PET-OMat-S (machine-learned potential) predicts that BaSrAl7Ge [P4mm] (remark: without LO-TO splitting) has a highest-frequency Γ mode without LO–TO splitting of 325 cm^-1.
GFN1-xTB (tight binding) predicts that Ge₃C [P6₃mc] (remark: without LO-TO splitting) has a highest-frequency Γ mode without LO–TO splitting of 521 cm^-1.
PBEsol gives fluorite-type CoSi₂ [Fm3̄m] ((001)-plane biaxial strain: -3%) a lowest zone-center optical phonon frequency (negative if imaginary) of 317.3 cm^-1.
rigid-ion Morse (force field) gives cassiterite (SnO₂) (sheared by +1.2% between the [100] and [001] axes) (remark: without LO-TO splitting) a highest-frequency Γ mode without LO–TO splitting of 857 cm^-1. In experiments on unstrained SnO2 (rutile, P42/mnm), the highest zone-centre phonon is 779.5 cm⁻¹ (powder, 80 K, Raman spectroscopy).
r2SCAN+D3(BJ) predicts that CuSbTe2 [P-4m2] (remark: doubtful) has an avg. Fermi velocity vF of 6.572 10⁵ m/s.
PBEsol gives Sn₂WSiO₈ [R3m] (under 0.5 GPa) an average volume per atom of 26.4 A^3/atom.
PBE+U predicts that gadolinium manganese arsenide (Gd₂Mn₁₂As₇) [P6̄] has an enthalpy of formation of -0.36 eV atom⁻¹.
PBE gives lithium aluminum oxide (LiAlO₂) [R3̄m] a calculated minimum direct band gap of 3.960 eV.
PBE+D3(BJ) predicts that aluminum chloride (AlCl₃) [C2/m] has a minimum first-shell distance around Cl of 2.332 Å and a distance from Cl to its farthest first-shell neighbor of 2.333 Å.
PBE predicts that Y2CoZn4Pb4 [Pmm2] (-1% biaxial strain in the (010) plane) has an electronic DOS in a window of about ±0.4 eV centered on the Fermi energy of 0.499 states/eV per atom, an E_strained − E_unstrained of 1.465 meV/atom and a half-trace of the in-plane stress tensor (compression negative) of -1.012 GPa.
PBE predicts that W₃Ni₂ intermetallic [I4/mmm] (remark: doubtful) has an electronic DOS in a window of about ±0.2 eV centered on the Fermi energy of 0.387 states/eV per atom.
r2SCAN predicts that NbTaC2 [P4/mmm] has an enthalpy of formation of -0.71 eV atom⁻¹.
PET-MAD-S 1.6 (machine-learned potential) gives B2 CoAl [Pm3̄m] (+1.5% uniaxial strain parallel to [001]) an average volume per atom of 11.3 A^3/atom.
PBEsol gives ordered SrHf₀.₅Ti₀.₅O₃ [P4/mmm] an enthalpy of formation of -3.28 eV atom⁻¹.
PBEsol predicts that Li₂Pt intermetallic [P6/mmm] has a bulk elastic modulus of 73 GPa.
PBE+D3(BJ) predicts that ordered SnS₁.₇₅Se₀.₂₅ [P3m1] ((0001)-plane biaxial strain: -1.2%) has an out-of-plane strain normal to (0001) of 1.041 %.